crystal & symmetry & case & method & remark & result & measured \\
\hline
Ag₃P₁₁ & Cm & +2% biaxial strain in the (100) plane & HSE & - & lowest photon energy hν with α ≥ 10 μm⁻¹ 2.407 eV; optical reflectance for 589 nm light 33.61 %; index of refraction n for 589 nm light 3.756; imaginary part of the refractive index at 589 nm 0.106; index of refraction n for 193 nm light 1.936; imaginary part of the refractive index at 193 nm 2.240 & - \\
AgF₂ & Cmce & +1.5% biaxial strain in the (010) plane, other dimensions held & TM & - & computed electronic band gap 0.00 eV & unstrained AgF2 (alpha-AgF2, Pbca): band gap 2.2 eV (ceramic, spectroscopic ellipsometry) \\
Re2AlGaSi2 & I-4m2 & - & LAK & doubtful & hole eff. mass (directional harmonic avg.) 0.247 m0 & - \\
alpha-KrF₂ & I4/mmm & at 2 GPa & DD-r2SCANH & - & computed electronic band gap 7.72 eV & - \\
Rb₃NbO₈ & I4̄2m & - & GGA-PBEsol & - & computed minimum direct energy gap 2.966 eV & - \\
La2Co2PbGe3Si2 & Ima2 & - & HSE & doubtful: it includes the strain energy of another functional's geometry & configurational energy (C2 ordering taken as zero) -5.062 meV/atom & - \\
Ta3VRh2 & Fmm2 & - & GGA-PBEsol & without LO-TO splitting & maximum zone-center phonon frequency (no LO-TO splitting) 336 cm-1 & - \\
Ti₂Cu₃Ag₃ & Pmm2 & +2.4% biaxial strain in the (001) plane, other dimensions held & GGA-PBEsol & - & near-Fermi-level density of states (DOS, window half-width ≈ 0.2 eV) 0.726 states/eV per atom; E_strain 13.73 meV/atom; average in-plane stress (tensile positive) 6.753 GPa & - \\
Cu₂HgSiS₄ & I4̄2m & at 6 GPa & r²SCAN & - & average volume per atom 18.0 Å^3/atom & - \\
Si4Ge3Sn & Pmm2 & +3% biaxial strain in the (010) plane & GFN1-xTB (tight binding) & - & lowest optical-branch frequency at the BZ center (negative for an imaginary mode) 50.52 cm-1 & - \\
HfRh₃B & Pm3̄m & - & GGA-PBEsol & - & heat of formation -0.79 eV per atom & - \\
Ba₃FeTa₂O₉ & P3̄m1 & - & r²SCAN & doubtful: the run may have ended in a false, metastable or unconverged electronic or spin state & near-Fermi-level density of states (DOS, window half-width ≈ 0.4 eV) 0.172 states/eV per atom; spin polarisation of the electronic states near the Fermi level -99.94 % & - \\
ScHSSe & Cmc2₁ & +3% biaxial strain in the (010) plane & HSE06+D3(BJ) & - & m_e* 0.91 m0 & - \\
ε-Ti₂N & P4₂/mnm & -3% uniaxial strain along [001] & AM05 & - & average volume per atom 11.8 Å^3/atom & unstrained Ti2N (P42/mnm): volume 12.37 Å³/atom (diffraction) \\
HfTiAg & I4mm & - & MACE-MPA-0 (machine-learned potential) & - & modulus of rigidity (Hill average) 45.61 GPa; aggregate Young's modulus Y (VRH) 120.0 GPa; C11 189.4 GPa; C12 43.48 GPa; C13 93.60 GPa; C33 133.0 GPa & - \\
Ca₂TiO₄ & I4/mmm & - & HSE & - & a 3.816 Å; unit-cell edge length c 11.90 Å; crystal density 3.682 g/cm3; average nearest-neighbor distance 2.019 Å & - \\